DD-RSH-CAM with spin-orbit coupling predicts that Mg3ZnTe4 (space group P-43m) has a calculated bandgap of 3.17 eV.

HSE gives monoclinic Ti₃Bi₂La₂O₁₂ (space group Pc, No. 7) a calculated bandgap of 3.74 eV.

HSE predicts that monoclinic ordered Bi₂Te₂.₅S₀.₅ (space group Cm, No. 8) has a calculated bandgap of 0.71 eV.

GW (G0W0@r2SCAN) gives tetragonal Al₂BeSiN₄ (space group I4̄2m, No. 121) a calculated bandgap of 5.51 eV.

HSE predicts that khibinskite (ZrK₂Si₂O₇) has a calculated bandgap of 6.46 eV.

HSE gives fluorite-type SrF₂ a calculated bandgap of 9.02 eV.

r²SCAN predicts that trigonal Ga₆CuPd₂ (space group P3̄m1, No. 164) has a calculated bandgap of 0.00 eV.

HSE predicts that cubic GaSc₃O₆ (space group Ia3̄, No. 206) has a calculated bandgap of 4.42 eV.

HSE predicts that monoclinic AlLa₂N₃ (space group C2/c, No. 15) has a calculated bandgap of 2.57 eV.

HSEsol gives Mg8Sn8Sb15Se (space group C2) a calculated bandgap of 0.00 eV.

DD-r2SCANH gives tetragonal TiNdLiO₄ (space group P4/nmm, No. 129) (remark: 4f levels left out) a calculated bandgap of 4.92 eV.

HSEsol gives cubic Hg₂₇NS₂₆ (space group F4̄3m, No. 216) a calculated bandgap of 0.00 eV.

HSE predicts that tetragonal NaLa₃GeMo₃O₁₆ (space group P4̄, No. 81) has a calculated bandgap of 4.65 eV.

HSE predicts that PmTiSbO6 (space group P312) (remark: 4f levels left out) has a calculated bandgap of 4.75 eV.

HSE gives BiScO4 (space group Cmmm) a calculated bandgap of 1.77 eV.

r2SCANh gives orthorhombic Si₂Se (space group Cmcm, No. 63) a calculated bandgap of 0.59 eV.

HSE predicts that tetragonal RbHCl₂ (space group I4/mcm, No. 140) has a calculated bandgap of 6.88 eV.

HSE gives Hg4CdTe4Se (space group I-4) (remark: without spin-orbit coupling) a calculated bandgap of 0.21 eV.

r²SCAN gives tetragonal Ti₂Ba₂O₅ (space group P4/mmm, No. 123) a calculated bandgap of 0.00 eV.

HSE gives zircon-type YPO₄ a calculated bandgap of 7.83 eV. When it is measured, the optical gap is 8.55 eV (powder, 7 K, exciton peak in VUV luminescence excitation spectrum).

HSE predicts that monoclinic Ni₃Zn₂SbO₈ (space group C2/m, No. 12) has a calculated bandgap of 1.23 eV.

HSE gives monoclinic CsC₄O₃N₂H₄Br (space group P2₁/c, No. 14) a calculated bandgap of 4.44 eV.

DD-r2SCANH with spin-orbit coupling predicts that orthorhombic CuLa₂CsSe₄ (space group Cmcm, No. 63) has a calculated bandgap of 2.13 eV.

r²SCAN predicts that TlCu7Ga8O16 (space group P1) has a calculated bandgap of 0.94 eV.